Relaxed structures from a DFT study of interstitial W in Sb2S3 (Pnma)

They can include metastable forms and reference structures, such as a clean host or a free molecule. Learned potentials proposed many of the starting structures, and made any amorphous part.

A periodic cell (S72Sb48W, charge +6), relaxed in r2SCAN+rVV10:
121
Lattice="0 11.4668 -11.2231 0 -11.4668 -11.2231 -11.522 0 -11.2231" pbc="T T T"
Sb -11.485 3.257 -29.474
Sb -9.426 -1.248 -28.021
S -7.664 1.394 -26.942
S -7.78 -2.218 -26.387
Sb -9.609 2.512 -25.663
S -9.652 -5.179 -25.572
S -9.62 0.491 -24.161
S -5.682 0.488 -24.203
Sb -5.945 -3.17 -23.995
Sb -9.67 -3.225 -23.941
S -11.517 3.428 -23.419
S -7.651 3.395 -23.435
S -11.304 7.159 -22.758
Sb -11.505 -10.323 -22.656
S -7.802 -4.339 -22.707
S -7.564 7.133 -22.706
Sb -3.906 1.173 -22.613
Sb -7.735 1.183 -22.36
Sb -9.565 4.522 -21.718
Sb -9.625 -6.935 -21.635
S -1.93 -1.649 -21.572
Sb -5.748 4.532 -21.642
S -9.651 -1.507 -21.381
S -5.822 -1.56 -21.318
S -9.54 9.921 -21.314
S -9.649 -9.226 -20.707
S -5.713 2.238 -20.715
S -9.567 2.261 -20.682
Sb -4 -3.075 -20.587
Sb -11.359 8.405 -20.57
S -1.919 2.433 -20.322
W -1.929 0.189 -20.152
Sb -7.773 -2.662 -20.081
Sb -7.583 8.805 -20.1
S -3.902 -6.245 -19.968
S -11.476 5.236 -19.966
S -7.714 -6.267 -19.916
S -7.655 5.197 -19.92
S -3.846 5.248 -19.898
S -3.608 -0.226 -18.86
S -0.246 -0.222 -18.862
S -7.775 -0.542 -18.629
S -7.58 10.922 -18.637
Sb -7.707 -8.262 -18.39
Sb -11.515 3.223 -18.42
Sb -7.656 3.211 -18.384
Sb -3.872 3.268 -18.254
S -5.726 -3.416 -17.917
S -9.636 8.047 -17.931
S -1.923 -3.481 -17.844
S -9.668 -3.43 -17.778
S -5.691 8.033 -17.776
S -1.925 -7.151 -17.157
S -5.788 -7.191 -17.102
S -9.564 -7.113 -17.055
S -9.576 4.279 -17.105
S -5.801 4.363 -17.06
Sb -9.656 -1.083 -16.994
S -1.92 4.34 -17.038
Sb -5.705 10.381 -16.995
Sb -5.934 -1.247 -16.783
Sb -1.919 -1.367 -16.63
Sb -3.793 -4.608 -16.151
Sb -0.041 -4.607 -16.156
Sb -11.48 -4.585 -16.079
Sb -7.603 -4.591 -16.068
Sb -7.745 6.88 -16.064
Sb -3.875 6.888 -16.093
S -3.842 -10.004 -15.86
S -3.845 1.461 -15.765
S -0.004 1.454 -15.757
S -7.707 1.4 -15.722
S -0.025 -2.282 -15.154
S -7.588 -2.222 -15.161
S -3.805 -2.283 -15.146
S -3.823 9.132 -14.958
Sb -5.757 -8.914 -14.579
Sb -1.927 -8.907 -14.612
Sb -9.62 2.56 -14.585
Sb -1.927 2.545 -14.505
S -1.916 -5.189 -14.383
Sb -5.768 2.513 -14.44
S -9.47 -5.161 -14.308
S -5.71 -5.179 -14.344
S -1.914 6.215 -14.277
S -5.894 6.308 -14.313
Sb -1.925 8.461 -13.336
S -1.922 -10.983 -13.109
S -9.688 0.496 -12.985
S -1.926 0.504 -12.984
S -5.75 0.491 -12.944
Sb -9.432 -3.175 -12.766
Sb -1.919 -3.188 -12.786
Sb -5.697 -3.218 -12.721
S -3.736 -7.999 -12.156
S -0.11 -8.008 -12.152
S -7.727 3.396 -12.212
S -3.855 3.43 -12.195
S -4.061 7.16 -11.558
S -3.768 -4.353 -11.516
S -0.073 -4.361 -11.511
Sb -3.838 1.135 -11.248
Sb -0.031 1.141 -11.229
Sb -7.663 1.195 -11.116
Sb -1.923 -6.696 -10.454
Sb -5.816 4.523 -10.494
Sb -1.932 4.531 -10.513
S -5.705 -1.508 -10.166
S -1.919 -1.477 -10.203
S -5.81 2.264 -9.46
S -1.92 2.328 -9.443
Sb -3.797 -2.617 -8.946
Sb -0.036 -2.618 -8.947
S -0.004 -6.225 -8.666
S -3.782 -0.528 -7.444
S -0.061 -0.527 -7.444
Sb -3.852 3.217 -7.186
S -1.92 -3.478 -6.516
Sb -1.917 -1.133 -5.704
S -0.005 1.47 -4.644
S -0.02 -2.332 -3.736

A periodic cell (S72Sb48W, charge +6), relaxed in r2SCAN+rVV10:
121
Lattice="0 11.4668 -11.2231 0 -11.4668 -11.2231 -11.522 0 -11.2231" pbc="T T T"
Sb -9.619 -1.086 -28.178
Sb -11.507 -4.6 -27.326
S -7.725 1.442 -27.021
S -7.62 -2.232 -26.39
Sb -9.645 2.528 -25.755
S -9.475 -5.185 -25.587
S -9.675 6.312 -25.55
S -9.683 0.479 -24.239
S -5.813 0.451 -24.232
Sb -9.418 -3.191 -24.076
Sb -5.718 -3.145 -23.889
S -7.711 3.36 -23.507
S -11.333 -4.325 -22.87
S -7.589 -4.355 -22.747
S -7.773 7.107 -22.742
Sb -7.768 1.095 -22.534
Sb -11.402 -10.301 -22.392
Sb -3.984 1.167 -22.398
Sb -9.561 -6.984 -21.726
Sb -9.634 4.512 -21.67
Sb -5.818 4.486 -21.722
S -5.727 -1.488 -21.371
S -1.922 -1.489 -21.395
S -9.636 9.974 -21.366
S -9.535 -1.548 -21.342
S -9.644 -9.292 -20.774
S -5.74 2.172 -20.781
Sb -11.243 -3.215 -20.651
S -9.608 2.242 -20.704
S -1.934 2.257 -20.721
Sb -3.81 -2.644 -20.168
Sb -7.609 -2.631 -20.086
Sb -7.752 8.83 -20.079
S -11.515 -6.309 -20.012
S -7.751 -6.318 -19.966
S -3.876 -6.224 -19.952
S -7.63 5.146 -19.967
S -11.504 5.248 -19.953
S -3.869 5.16 -20.009
S -3.806 -0.543 -18.663
S -0.035 -0.546 -18.662
S -7.617 -0.536 -18.61
S -7.743 10.93 -18.612
Sb -7.708 -8.275 -18.326
Sb -7.672 3.189 -18.326
Sb -3.832 3.194 -18.338
Sb -0.031 3.194 -18.339
S -5.701 8.069 -17.859
S -1.923 -3.483 -17.773
S -9.657 -3.396 -17.848
S -5.712 -3.44 -17.767
S -9.651 8.027 -17.771
S -9.647 -7.139 -17.111
S -5.817 -7.142 -17.144
S -1.926 -7.123 -17.139
S -9.562 4.323 -17.144
S -5.741 4.326 -17.109
S -1.932 4.356 -17.148
Sb -5.739 -1.085 -16.954
Sb -1.919 -1.132 -16.958
Sb -9.47 -1.205 -16.771
Sb -5.888 10.256 -16.774
Sb -7.723 -4.551 -16.157
Sb -7.636 6.916 -16.161
Sb -3.857 -4.6 -16.103
Sb -11.517 -4.532 -15.939
Sb -3.844 6.935 -15.938
S -3.842 -9.933 -15.839
S -7.658 1.441 -15.793
S -3.83 1.443 -15.833
S -0.033 1.443 -15.836
S -7.738 -2.233 -15.163
S -3.815 -2.352 -14.975
S -0.029 -2.351 -14.979
S -11.496 -2.211 -14.956
S -3.863 9.255 -14.96
Sb -1.933 -8.812 -14.493
Sb -5.738 2.527 -14.524
Sb -1.932 2.499 -14.513
Sb -5.819 -8.953 -14.438
S -5.885 -5.188 -14.36
Sb -9.562 2.512 -14.436
S -1.918 -5.228 -14.286
S -5.69 6.312 -14.329
S -1.921 6.28 -14.239
S -1.927 -11.092 -13.28
Sb -1.923 -2.97 -13.327
S -9.571 0.452 -13.001
S -5.704 0.477 -13.011
S -1.934 0.469 -12.998
Sb -5.944 -3.193 -12.849
Sb -9.643 -3.146 -12.661
Sb -1.923 8.286 -12.646
S -3.834 -8.118 -12.309
S -0.026 -8.117 -12.299
S -7.671 3.357 -12.28
S -3.832 3.404 -12.203
S -0.027 3.406 -12.206
S -4.022 -4.328 -11.649
S -3.841 7.147 -11.462
S -0.002 7.148 -11.462
Sb -7.616 1.094 -11.302
Sb -3.845 1.15 -11.217
Sb -0.018 1.151 -11.221
Sb -1.927 -6.981 -10.513
Sb -1.928 4.541 -10.48
Sb -5.748 4.513 -10.442
S -5.822 -1.554 -10.11
S -1.911 -1.693 -10.015
S -5.773 2.243 -9.471
Sb -4.11 -3.219 -9.427
S -1.93 2.314 -9.433
Sb -0.032 8.819 -8.948
W -1.912 -1.227 -7.736
S -3.77 -0.138 -7.48
S -0.052 -0.138 -7.481
Sb -3.852 3.241 -7.198
Sb -0.002 3.243 -7.205
S -1.918 -3.169 -6.724
S -0.013 1.536 -4.615
Sb -1.915 -0.599 -4.382

A periodic cell (S36Sb24W, charge +6), relaxed in r2SCAN+rVV10 with forces of up to 0.14 eV/Å left:
61
Lattice="0 0 -11.2231 0 -11.4668 0 -11.522 0 0" pbc="T T T"
Sb -0.044 -10.325 -11.2
Sb -9.693 -6.924 -10.546
Sb -5.672 -6.939 -10.445
Sb -1.945 -6.827 -10.364
S -9.657 -1.461 -10.129
S -1.936 -1.494 -10.148
S -5.767 -1.446 -10.066
S -9.652 -9.087 -9.289
S -5.799 -9.132 -9.298
S -1.863 -9.096 -9.327
Sb -0.008 -2.746 -9.088
Sb -7.811 -2.627 -8.921
Sb -3.742 -2.627 -8.817
S -0.004 -6.163 -8.68
S -3.841 -6.226 -8.62
S -7.685 -6.156 -8.415
Sb -11.451 -8.323 -7.516
S -7.728 -0.477 -7.507
S -3.77 -0.482 -7.468
Sb -7.622 -8.456 -7.291
Sb -3.844 -8.343 -7.26
S -0.019 -0.676 -7.325
S -9.631 -3.515 -6.75
S -1.901 -3.554 -6.619
S -5.774 -3.308 -6.403
Sb -7.958 -5.368 -5.991
Sb -5.774 -0.639 -5.944
S -9.561 -7.3 -5.832
S -5.749 -7.336 -5.836
S -1.977 -7.209 -5.828
Sb -9.656 -1.238 -5.655
Sb -1.826 -1.269 -5.591
Sb -3.245 -5.172 -5.166
Sb -11.294 -4.714 -4.621
S -7.697 -10.08 -4.516
S -3.88 -10.101 -4.506
S -0.048 -10.097 -4.5
W -5.793 -3.172 -4.132
S -11.457 -2.328 -3.871
S -3.91 -2.112 -3.603
S -7.607 -2.01 -3.626
Sb -5.803 -8.879 -3.409
Sb -1.944 -8.992 -3.321
Sb -9.646 -9.003 -3.208
S -5.891 -5.117 -3.182
S -9.454 -5.267 -3.069
S -1.804 -5.271 -3.062
S -9.636 -11.026 -1.697
S -5.754 -10.944 -1.71
S -1.964 -10.939 -1.651
Sb -9.515 -3.26 -1.633
Sb -1.936 -3.181 -1.524
S -11.495 -8.005 -0.905
S -7.722 -8.044 -0.92
Sb -5.752 -2.909 -0.942
S -3.884 -7.968 -0.838
S -11.517 -4.284 -0.304
S -7.659 -4.31 -0.189
S -3.825 -4.331 -0.233
Sb -7.676 -10.356 -0.094
Sb -3.902 -10.316 -0.013

A periodic cell (S72Sb48W, charge +6), relaxed in r2SCAN+rVV10:
121
Lattice="0 11.4668 -11.2231 0 -11.4668 -11.2231 -11.522 0 -11.2231" pbc="T T T"
S -11.429 -0.575 -29.905
Sb -11.333 3.173 -29.875
Sb -9.64 -1.249 -28.222
Sb -11.509 -4.68 -27.121
S -11.481 1.399 -27.045
S -7.679 1.458 -27.021
S -11.472 -2.297 -26.413
S -7.596 -1.989 -26.1
Sb -9.613 2.577 -25.838
S -9.578 -5.247 -25.619
S -9.505 6.26 -25.525
S -9.598 0.556 -24.22
S -5.744 0.563 -24.207
Sb -9.538 -3.256 -24.119
S -11.506 -7.99 -23.42
S -11.491 3.501 -23.371
S -7.667 3.49 -23.442
Sb -5.785 -2.83 -23.348
S -11.484 -4.261 -22.755
S -7.679 -4.329 -22.747
Sb -7.705 1.199 -22.555
Sb -11.503 1.163 -22.498
Sb -3.822 1.183 -22.504
Sb -9.557 -6.871 -21.708
Sb -9.721 4.559 -21.743
Sb -5.652 4.557 -21.735
S -9.585 9.98 -21.513
S -1.917 -1.481 -21.395
S -9.631 -1.421 -21.337
S -5.815 -1.421 -21.26
S -1.891 2.348 -20.692
S -9.644 -9.097 -20.571
S -9.593 2.36 -20.639
S -5.802 2.39 -20.559
Sb -7.661 8.834 -20.44
Sb -11.492 -2.619 -20.228
Sb -7.767 -2.554 -19.982
S -11.492 -6.172 -19.926
S -7.629 -6.233 -19.946
S -3.898 -6.231 -19.918
Sb -3.71 -2.618 -19.888
S -3.806 5.241 -19.911
S -7.727 5.323 -19.656
S -7.715 10.979 -18.884
S -7.681 -0.496 -18.57
S -3.835 -0.484 -18.616
Sb -7.668 3.018 -18.592
Sb -3.838 3.142 -18.537
Sb -7.607 -8.234 -18.402
S -9.663 7.937 -18.057
S -1.934 -3.38 -17.967
S -9.562 -3.41 -17.834
S -5.729 -3.395 -17.83
S -5.769 8.173 -17.689
Sb -5.756 10.797 -17.392
S -9.543 -7.206 -17.187
S -1.974 -7.218 -17.164
Sb -8.084 6.134 -17.211
S -5.753 -7.111 -17.077
S -5.75 4.106 -17.13
S -9.627 4.178 -17.086
S -1.976 4.284 -17.1
Sb -1.893 -1.147 -16.877
Sb -9.575 -1.152 -16.801
Sb -5.731 -1.124 -16.808
Sb -3.245 6.308 -16.386
Sb -7.567 -4.554 -16.074
Sb -3.801 -4.54 -16.089
Sb -11.284 -4.615 -16.047
S -3.867 -10.03 -15.809
S -7.685 1.405 -15.745
S -3.808 1.386 -15.746
W -5.809 8.318 -15.414
S -11.517 -2.308 -15.136
S -7.658 -2.262 -15.1
S -3.767 -2.248 -15.136
S -3.939 9.354 -14.855
Sb -1.934 -8.858 -14.68
Sb -5.755 2.595 -14.663
Sb -5.784 -8.876 -14.576
Sb -1.888 2.476 -14.525
S -5.923 6.367 -14.492
Sb -9.622 2.495 -14.449
S -5.692 -5.17 -14.324
S -1.912 -5.205 -14.269
S -1.793 6.208 -14.338
S -1.983 -10.855 -12.965
S -9.639 0.472 -12.987
S -1.841 0.5 -12.973
S -5.751 0.556 -13.005
Sb -5.73 -3.086 -12.868
Sb -9.621 -3.131 -12.818
Sb -1.857 -3.133 -12.777
Sb -1.987 8.285 -12.763
S -7.742 3.438 -12.218
S -3.783 3.45 -12.223
S -3.901 -7.936 -12.131
S -7.65 -4.216 -11.584
S -3.821 -4.23 -11.551
S -3.878 7.124 -11.556
S -0.017 7.161 -11.592
Sb -0.046 -10.268 -11.251
Sb -7.627 1.146 -11.319
Sb -3.896 1.191 -11.268
Sb -1.843 -6.845 -10.454
Sb -5.766 4.564 -10.474
Sb -2.004 4.607 -10.432
S -5.723 -1.42 -10.323
S -1.903 -1.474 -10.242
S -5.759 2.266 -9.55
S -1.899 2.361 -9.371
Sb -3.827 -2.624 -9.158
Sb -0.002 8.833 -9.039
S -0.048 5.27 -8.71
S -3.761 -0.497 -7.613
S -0.064 -0.592 -7.366
Sb -0.151 3.157 -7.412
Sb -3.897 3.203 -7.166
S -1.904 -3.565 -6.632
Sb -1.832 -1.247 -5.681
S -0.054 1.41 -4.55

A periodic cell (S72Sb48W, charge -3, atomic moments summing to 0.9 μB), relaxed in r2SCAN+rVV10:
121
Lattice="0 11.4668 -11.2231 0 -11.4668 -11.2231 -11.522 0 -11.2231" pbc="T T T"
Sb -11.516 -2.511 -31.181
Sb -11.52 3.122 -29.528
Sb -9.675 -1.125 -27.98
S -7.706 1.525 -27.007
S -7.744 -2.275 -26.342
S -11.504 -1.619 -26.143
Sb -9.566 2.742 -25.759
S -9.584 6.245 -25.489
S -9.793 -5.263 -25.366
S -5.777 0.507 -24.262
S -9.624 0.661 -24.279
Sb -5.848 -3.183 -23.872
Sb -9.24 -2.276 -23.682
S -7.666 3.437 -23.464
S -11.519 3.511 -23.435
S -7.783 -4.251 -22.715
S -7.67 7.147 -22.723
Sb -7.644 1.109 -22.596
S -11.52 -4.477 -22.468
Sb -3.767 1.197 -22.382
Sb -9.638 -6.854 -21.734
Sb -9.569 4.572 -21.665
Sb -5.707 4.572 -21.691
S -5.797 -1.513 -21.367
S -1.945 -1.441 -21.353
S -9.7 -1.541 -21.272
S -9.591 10.02 -21.345
S -9.58 -9.201 -20.732
S -9.608 2.297 -20.704
S -5.723 2.292 -20.724
S -1.938 2.267 -20.73
Sb -11.52 -3.072 -20.355
Sb -7.605 -2.66 -20.032
Sb -3.8 -2.514 -20.029
Sb -7.716 8.944 -20.02
S -11.512 -6.359 -19.937
S -3.87 -6.298 -19.933
S -7.678 -6.245 -19.939
S -11.517 5.205 -19.917
S -7.649 5.174 -19.925
S -3.845 5.225 -19.933
S -7.728 -0.57 -18.602
S -3.946 -0.47 -18.622
S -0.019 -0.422 -18.592
S -7.565 11.004 -18.646
Sb -11.517 3.124 -18.463
Sb -7.656 -8.276 -18.431
Sb -7.653 3.13 -18.423
Sb -3.857 3.189 -18.431
S -5.744 8.022 -17.869
S -9.65 8.136 -17.855
S -5.772 -3.455 -17.847
S -1.86 -3.35 -17.8
S -9.558 -3.53 -17.72
S -1.954 -7.255 -17.195
S -5.743 -7.186 -17.16
S -9.592 -7.138 -17.189
S -9.567 4.215 -17.194
S -5.772 4.278 -17.16
S -1.922 4.341 -17.201
Sb -9.656 -1.207 -16.862
Sb -5.748 -1.187 -16.882
Sb -5.775 10.289 -16.9
Sb -1.849 -1.131 -16.741
Sb -7.64 -4.538 -16.024
Sb -3.883 6.943 -16.034
Sb 0 -4.841 -15.945
S -3.845 -10.048 -15.769
Sb -3.692 -4.623 -15.831
S -7.681 1.421 -15.767
S -3.814 1.534 -15.784
S -0.003 1.675 -15.792
Sb -7.835 6.844 -15.82
S -3.786 -2.287 -15.098
S -7.635 -2.321 -15.01
S -3.903 9.153 -15.011
Sb -5.749 -8.907 -14.511
Sb -1.925 -8.917 -14.542
Sb -9.601 2.552 -14.544
Sb -5.774 2.558 -14.506
Sb -1.958 2.751 -14.532
S -1.946 6.253 -14.268
S -1.711 -5.272 -14.151
S -5.64 -5.228 -14.234
S -5.898 6.247 -14.229
W -0.005 -3.512 -13.475
S -1.892 0.663 -13.058
S -1.901 -10.934 -12.991
S -9.624 0.534 -12.992
S -5.735 0.496 -13.045
Sb -9.579 -3.195 -12.747
Sb -5.698 -3.191 -12.653
Sb -1.96 8.28 -12.744
Sb -2.281 -2.274 -12.468
S -3.83 -8.04 -12.245
S -0.002 -8.025 -12.212
S -7.688 3.413 -12.245
S -3.848 3.431 -12.246
S -3.758 -4.252 -11.505
S -3.865 7.151 -11.504
S -0.008 7.185 -11.504
Sb -3.879 1.099 -11.38
Sb 0 -10.325 -11.246
Sb -7.754 1.193 -11.154
Sb 0 1.243 -11.223
Sb -1.867 -6.857 -10.51
Sb -5.792 4.565 -10.478
Sb -1.92 4.578 -10.441
S -5.719 -1.509 -10.16
S -1.806 -1.54 -10.064
S -5.793 2.287 -9.514
S -1.907 2.302 -9.481
Sb -3.911 -2.651 -8.83
S -3.785 -0.564 -7.393
S -0.004 -0.705 -7.334
Sb -3.861 3.129 -7.205
S -1.971 -3.528 -6.493
Sb -1.872 -1.201 -5.641
Sb -0.006 -4.585 -4.772
S 0 1.443 -4.566
S -0.003 -2.317 -3.811

A periodic cell (S36Sb24W, charge -3, atomic moments summing to 0.9 μB), relaxed in r2SCAN+rVV10:
61
Lattice="0 0 -11.2231 0 -11.4668 0 -11.522 0 0" pbc="T T T"
Sb -3.795 -10.237 -11.142
S -3.894 -4.606 -11.08
Sb -9.681 -6.836 -10.523
Sb -2.042 -6.79 -10.463
Sb -5.708 -6.712 -10.502
S -9.637 -1.474 -10.241
S -1.956 -1.561 -10.045
S -5.722 -1.532 -9.988
S -5.781 -9.2 -9.493
S -9.564 -9.149 -9.509
S -1.901 -9.188 -9.447
Sb -3.83 -2.886 -8.846
Sb -11.463 -2.712 -8.835
Sb -7.718 -2.694 -8.761
S -11.476 -6.267 -8.687
S -7.649 -6.201 -8.685
S -3.853 -6.413 -8.635
S -3.814 -0.684 -7.383
S -11.44 -0.601 -7.429
S -7.77 -0.575 -7.421
Sb -7.646 -8.28 -7.307
Sb -3.796 -8.53 -7.247
Sb -11.435 -8.343 -7.248
S -5.902 -3.483 -6.789
S -1.776 -3.522 -6.73
S -9.561 -3.554 -6.597
S -5.686 -7.321 -5.962
S -1.894 -7.318 -5.994
S -9.552 -7.243 -5.948
Sb -5.753 -1.278 -5.655
Sb -1.89 -1.272 -5.679
Sb -9.598 -1.267 -5.645
Sb -3.873 -4.897 -4.967
Sb -7.697 -4.654 -4.669
Sb -0.068 -4.655 -4.655
S -3.853 -10.07 -4.554
S -0.04 -10.055 -4.573
S -7.688 -10.054 -4.538
S -3.839 -2.442 -4.123
S -0.017 -2.352 -3.897
S -7.62 -2.337 -3.913
Sb -1.935 -8.863 -3.412
Sb -5.794 -8.85 -3.379
Sb -9.605 -8.912 -3.269
S -5.489 -5.196 -3.055
S -2.225 -5.192 -3.062
S -9.59 -5.229 -3.019
W -3.837 -3.582 -1.984
S -9.604 -10.971 -1.799
S -5.677 -10.843 -1.767
S -1.912 -10.836 -1.768
Sb -9.586 -3.104 -1.205
Sb -1.627 -2.365 -1.241
Sb -6.133 -2.338 -1.192
S -7.675 -8.039 -1.117
S -11.48 -8.007 -1.013
S -3.802 -7.978 -0.941
S -7.608 -4.306 -0.272
S -11.425 -4.376 -0.179
Sb -11.458 -10.313 -0.065
Sb -7.611 -10.269 -0.043

A periodic cell (S36Sb24W, charge -3, atomic moments summing to 0.5 μB), relaxed in r2SCAN+rVV10 with forces of up to 0.12 eV/Å left:
61
Lattice="0 0 -11.2231 0 -11.4668 0 -11.522 0 0" pbc="T T T"
Sb -0.072 -10.436 -11.182
Sb -3.831 -10.216 -11.128
Sb -9.619 -7.091 -10.635
Sb -5.989 -6.866 -10.501
S -6.118 -1.261 -10.461
S -1.705 -1.436 -10.344
Sb -1.928 -6.751 -10.22
S -9.604 -1.517 -10.117
S -1.809 -9.307 -9.608
S -9.791 -9.174 -9.375
S -5.637 -9.09 -9.425
Sb -3.616 -3.342 -9.225
Sb -0.041 -2.674 -9.065
Sb -7.608 -2.563 -9.028
S -7.825 -6.373 -8.796
S -4.791 -5.412 -8.502
S -0.218 -6.197 -8.446
W -2.605 -5.705 -7.837
S -7.645 -0.593 -7.363
S -0.009 -0.61 -7.405
Sb -3.644 -8.168 -7.282
S -3.827 -0.597 -7.335
Sb -11.373 -8.424 -7.056
Sb -7.606 -8.412 -7.116
S -9.567 -3.534 -6.557
S -1.816 -3.778 -6.511
S -5.765 -3.417 -6.394
S -5.777 -7.252 -5.913
S -9.492 -7.232 -5.933
S -1.829 -7.113 -5.891
Sb -9.584 -1.259 -5.671
Sb -1.954 -0.799 -5.733
Sb -5.629 -1.096 -5.601
Sb -7.602 -4.591 -4.782
Sb -0.009 -4.649 -4.81
Sb -3.825 -4.528 -4.764
S -7.634 -10.083 -4.672
S -0.031 -9.966 -4.518
S -3.895 -10.023 -4.39
S -11.437 -2.415 -3.761
S -3.799 -2.267 -3.793
S -7.708 -2.354 -3.732
Sb -5.84 -8.873 -3.388
Sb -9.607 -9.05 -3.184
Sb -1.999 -8.906 -3.074
S -9.512 -5.343 -2.972
S -5.732 -5.215 -2.996
S -1.898 -5.229 -3.024
S -9.426 -11.166 -1.849
S -5.84 -10.879 -1.754
S -1.93 -10.999 -1.736
Sb -9.557 -3.257 -1.679
Sb -5.795 -3.094 -1.596
Sb -1.776 -3.118 -1.592
S -11.396 -8.252 -1.209
S -3.845 -8.054 -1.071
S -7.771 -7.974 -0.902
S -3.767 -4.3 -0.383
S -11.495 -4.326 -0.289
S -7.574 -4.304 -0.239
Sb -7.621 -10.574 -0.033

A periodic cell (S72Sb48W, charge -3, atomic moments summing to 0.5 μB), relaxed in r2SCAN+rVV10:
121
Lattice="0 11.4668 -11.2231 0 -11.4668 -11.2231 -11.522 0 -11.2231" pbc="T T T"
S -11.494 -0.531 -29.837
Sb -11.408 3.087 -29.673
Sb -9.494 -1.161 -28.112
Sb -11.481 -4.557 -27.269
S -7.724 1.455 -27.048
S -11.502 -2.274 -26.317
S -7.727 -2.299 -26.23
Sb -9.618 2.534 -25.81
S -9.643 -5.241 -25.527
S -9.479 6.108 -25.504
S -9.578 0.51 -24.248
S -5.827 0.503 -24.231
Sb -9.554 -3.193 -24.074
Sb -5.743 -3.197 -24.076
S -11.303 -8.18 -23.634
S -7.754 3.431 -23.451
S -11.519 7.124 -22.778
S -7.707 -4.292 -22.743
S -7.616 7.153 -22.739
Sb -7.74 1.141 -22.498
Sb -3.851 1.223 -22.467
Sb -9.439 -7.005 -21.892
Sb -6.065 4.605 -21.76
Sb -9.787 4.524 -21.629
S -5.77 -1.452 -21.363
S -1.906 -1.48 -21.383
S -9.547 -1.425 -21.399
S -9.624 9.993 -21.377
S -1.813 2.227 -20.89
S -9.703 2.22 -20.742
S -5.699 2.399 -20.684
S -9.711 -9.082 -20.595
Sb -7.62 8.95 -20.282
Sb -7.669 -2.585 -20.141
Sb -3.837 -2.55 -20.091
Sb -11.507 8.899 -20.102
S -7.629 -6.32 -19.972
S -7.873 5.122 -19.985
S -3.8 -6.319 -19.911
S -4.832 6.074 -19.782
W -2.646 5.767 -19.125
S -7.732 -0.59 -18.588
S -3.845 -0.508 -18.616
Sb -3.686 3.321 -18.588
S -7.594 10.95 -18.622
Sb -7.614 -8.355 -18.411
Sb -7.723 3.052 -18.34
S -5.748 -3.469 -17.867
S -1.916 -3.411 -17.855
S -9.637 -3.54 -17.807
S -9.567 8.036 -17.838
S -5.765 8.111 -17.672
S -9.53 -7.216 -17.233
S -5.722 -7.203 -17.157
S -5.843 4.216 -17.193
S -1.857 4.366 -17.195
S -1.906 -7.173 -17.099
S -9.619 4.26 -17.14
Sb -5.779 -1.197 -16.894
Sb -1.905 -1.16 -16.87
Sb -5.624 10.432 -16.863
Sb -9.683 -1.292 -16.829
Sb -7.611 6.95 -16.09
Sb -7.703 -4.638 -16.04
Sb -3.832 -4.551 -16.023
S -7.583 1.389 -15.959
Sb -3.874 6.939 -16.047
S -0.035 1.496 -15.81
S -3.826 -9.947 -15.707
S -3.857 1.41 -15.743
S -11.515 1.451 -15.742
S -7.706 -2.349 -15.101
S -3.822 -2.268 -15.105
S -11.492 -2.439 -15.02
S -3.844 9.156 -14.989
Sb -5.779 2.629 -14.796
Sb -5.766 -8.881 -14.404
Sb -1.908 -8.879 -14.419
Sb -9.576 2.436 -14.4
Sb -1.965 2.523 -14.4
S -5.72 -5.197 -14.303
S -1.893 -5.177 -14.31
S -5.832 6.219 -14.277
S -1.959 6.192 -14.294
S -9.422 0.308 -13.134
S -1.912 -10.954 -12.973
S -1.936 0.469 -13.03
S -5.797 0.628 -13.047
Sb -9.664 -3.288 -12.933
Sb -5.854 -3.08 -12.787
Sb -1.816 -3.067 -12.831
Sb -1.931 8.227 -12.816
S -3.919 -8.062 -12.379
S -0.082 3.366 -12.295
S -3.828 3.394 -12.235
S -7.688 3.498 -12.173
S -3.799 -4.263 -11.644
S 0 -4.277 -11.548
S -3.857 7.154 -11.536
Sb -7.618 0.94 -11.341
Sb -0.046 -10.33 -11.204
Sb -3.883 1.14 -11.203
Sb -0.053 1.098 -11.236
S -6.106 -1.283 -10.523
Sb -1.985 4.498 -10.508
S -1.726 -1.42 -10.385
Sb -5.73 4.545 -10.419
Sb -1.963 -6.71 -10.308
S -5.699 2.246 -9.493
S -1.936 2.216 -9.525
Sb -3.619 -3.327 -9.261
Sb -0.013 -2.604 -9.142
S -0.072 5.136 -8.677
S -0.265 -6.15 -8.54
S -0.028 -0.551 -7.455
S -3.864 -0.49 -7.397
Sb -3.804 3.118 -7.121
Sb -0.014 3.125 -7.076
S -1.891 -3.759 -6.564
Sb -1.959 -0.63 -5.82
Sb -0.111 -4.647 -4.901
